Computed values

| crystal | space group | case | experiment | theory | remark | result |
|---|---|---|---|---|---|---|
| ilmenite-type MnTiO₃ | - | - | ordered moment 4.55 μB (powder, for Mn, 4.2 K, neutron diffraction) | PBE | - | direction-averaged hole mass mh (harmonic mean) 2.694 m0; highest spin moment of any atom 4.306 Bohr magnetons |
| As4 Ge3 | P6₃/m | - | - | LDA | - | electronic DOS in a window of about ±0.4 eV centered on the Fermi energy 0.281 states/eV per atom |
| Zr2TiC | P63/mmc | +1.6% biaxial strain in the (0001) plane | - | PET-OMat-S (machine-learned potential) | - | mean atomic volume 17.9 Å³/atom |
| InGaTe₂ (indium gallium telluride) | P6̄m2 | - | - | PBE+D3 | - | calculated electronic band gap 0.18 eV |
| InAl₃As₄ (indium aluminum arsenide) | P2/m | - | - | PET-OMAD-S (machine-learned potential) | - | mean atomic volume 19.4 Å³/atom |
| HfZrTi₂Si₈ (hafnium zirconium titanium silicide) | Amm2 | +1% biaxial strain parallel to (001) | - | PBE | - | calculated electronic band gap 0.00 eV |
| TaNbC₂ (tantalum niobium carbide) | P6̄m2 | - | - | LAK | - | mean atomic volume 11.5 Å³/atom |
| Bi | Pmma | - | Bi (phase not stated): band gap 0.8 eV (monolayer, planar honeycomb bonded to SiC(0001), topologically nontrivial gap) | LDA | doubtful | calculated electronic band gap 0.00 eV |
| S1 Se3 W2 | - | free-standing 2D crystal, in-plane uniaxial ε = +0.8%, ⊥ shortest lattice translation | - | PBEsol | - | direction-averaged hole mass mh (harmonic mean) 0.438 m0; ΔE vs. the undeformed cell 0.694 meV/atom; uniaxial stress (tension positive) 1.019 N/m |
| Ge1 Si1 | C2/m | +1.5% biaxial strain parallel to (100) | - | PBEsol | - | mean atomic volume 22.0 Å³/atom |
| rhombohedral Sb | R3̄m | uniaxial strain ∥ [0001]: +0.75% | - | PBE | doubtful: the k-mesh, or the interpolation on it, may be too coarse | electronic DOS in a window of about ±0.2 eV centered on the Fermi energy 0.067 states/eV per atom |
| O4 Si1 Sn1 | Cmmm | -1% biaxial strain parallel to (001) | - | rigid-ion Morse (force field) | - | ΔE vs. the undeformed cell 3.154 meV/atom; direction-averaged in-plane stress σip (positive for tension) -5.065 GPa |
| Sr₂CaF₆ (strontium calcium fluoride) | Immm | at 5 gigapascals | - | PBEsol | - | mean atomic volume 14.2 Å³/atom |
| intermetallic CoCu | Pmmn | - | - | TPSS | - | magnetization M 0.76 μB per atom |
| Ge4 S1 Se1 Te2 | P2/m | - | - | PBEsol | - | average distance from the Ge site to its 6 nearest neighbors 2.842 Å |
| InGaS₂ (indium gallium sulfide) | P3̄m1 | +1.5% biaxial strain parallel to (0001) | - | PBE+D3 | - | calculated Eg (direct) 0.563 eV |
| Y₆AlN₇ (yttrium aluminum nitride) | C2/m | - | - | HSEsol | - | calculated Eg (direct) 1.681 eV |
| TaTi₃Si₄ (tantalum titanium silicide) | Pmmm | - | - | PBEsol | - | mean atomic volume 14.6 Å³/atom |
| InVTe4 | P-6m2 | spins alternating (10-10) planes | - | LDA | - | electronic DOS in a window of about ±0.4 eV centered on the Fermi energy 0.771 states/eV per atom; highest spin moment of any atom 1.095 Bohr magnetons |
| HfZrNb₂O₈ (hafnium zirconium niobium oxide) | Amm2 | +1% biaxial strain parallel to (001) | - | r2SCAN | - | mean atomic volume 11.0 Å³/atom |
| BaNa₂S₂ (barium sodium sulfide) | P3̄m1 | lattice parameters set to BaAg₂S₂ values | - | HSE06@PBE | - | calculated electronic band gap 4.04 eV |
| A15 V₃Ge | - | - | - | PBEsol | - | lowest q = 0 optical phonon frequency ν_opt (minus sign if imaginary) 129.6 cm^-1 |
| Zn6WTeN8 | Pm | +2.4% uniaxial strain along [001], other dimensions held | - | PBE | - | calculated Eg (direct) 1.269 eV |
| Au₄PbSnP₄ (gold lead tin phosphide) | Amm2 | at 1 gigapascals | - | PBE | - | maximum first-shell Sn–neighbour separation r_max 3.306 Å; relative change in volume ΔV/V0 -1.214 % |